Simulation summary

Compound, Space group, System, Method, Remark, Result, expt.
SrZnO2 (strontium zinc oxide), R-3m, -, DD-RSH-CAM, -, "calculated direct gap E_g,dir 6.146 eV", "SrZnO2 (Pnma): band gap 3.95 eV (nanostructure, optical absorption edge)"
InAuMg2, P4/mmm, -, DFT (PBEsol), -, lowest optical-branch frequency at the BZ center (negative for an imaginary mode) 59.74 cm⁻¹, -
MoNbTi2N4, P-6m2, -, r2SCAN meta-GGA, -, formation energy -1.28 eV/atom, -
LaTeCl, Pnma, -, DFT (PBEsol), -, calculated bandgap 0.70 eV, -
TiF (titanium monofluoride), R-3m, (0001) plane strained biaxially by -2%, r²SCAN+D3(BJ), without LO-TO splitting, ω_max(Γ) 556 cm⁻¹, -
LiSrAs, P-6m2, -, PBEsol+D3(BJ), -, m_h* (harmonic average over directions) 0.499 m0, -
In2FeMn, Fm-3m, -, r2SCAN meta-GGA, -, calculated bandgap 0.00 eV, -
CdBaCO3F2, P63/m, -, r²SCAN+D4, -, static relative permittivity 15.3, -
In2Si2S3O3, P1, -, optB88-vdW, -, m_h* (harmonic average over directions) 1.072 m0, -
CuRuNbMo, P2/m, -, DFT (PBEsol), without LO-TO splitting, ω_max(Γ) 250 cm⁻¹, -
ordered TiSe0.5S0.5, Imma, -, PET-OMat-S (machine-learned potential), -, volume per atom 18.2 Å³ per atom, -
baddeleyite-type NbNO, -, "under biaxial strain of +1.5% in the (010) plane, other dimensions fixed", HSE06 hybrid DFT, -, calculated bandgap 2.92 eV, "NbNO (P21/c): optical gap 2.1 eV (at an unstated temperature, on a film)"
Mo2Ru3, I4/mmm, -, r2SCAN meta-GGA, -, calculated bandgap 0.00 eV, -
PtZrS3Te, P3m1, -, rVV10, without LO-TO splitting, ω_max(Γ) 317 cm⁻¹, -
Co5Ta, Cmmm, in the unit cell of TaRh5, DFT (PBEsol), -, total magnetic moment per atom 1.03 μB/atom, -
AlMo3Zr3Ta, R3, -, PET-OMAD-S (machine-learned potential), -, volume per atom 17.8 Å³ per atom, -
CaZr2Co2, I4/mmm, -, HSE06 hybrid DFT, -, incompressibility 98 GPa, -
ordered Cd0.4Zn0.6O, Cm, uniaxial strain ∥ [100]: +2.4%, PET-MAD-S 1.6 (machine-learned potential), -, lowest optical-branch frequency at the BZ center (negative for an imaginary mode) 60.83 cm⁻¹, -
BiAuKRb, Ama2, -, mBEEF, -, m_e* 0.24 m0, -
SnInF5, Immm, (001) plane strained biaxially by +1.5%, DFT (PBEsol), without LO-TO splitting, ω_max(Γ) 554 cm⁻¹, -
ordered GaAs0.8Sb0.2, I-4m2, -, r2SCAN meta-GGA, -, "speed of sound (shear waves, polycrystal) 2.854 km s⁻¹; Debye temperature from elastic constants 326.9 K", -
CdBaSr2, P4mm, -, SevenNet-0 (machine-learned potential), without LO-TO splitting, ω_max(Γ) 85 cm⁻¹, -
ZnGePAs, R3m, at 2 GPa, PET-OMat-S (machine-learned potential), without LO-TO splitting, ω_max(Γ) 368 cm⁻¹, -
Al2Co2Si, P-3m1, -, PBEsol+DMFT, -, largest long-lived d-shell local moment in the paramagnetic state 0.118 μ_B; largest unscreened (instantaneous) d-shell local moment 1.313 μ_B; quasiparticle mass enhancement 1/Z 1.269, -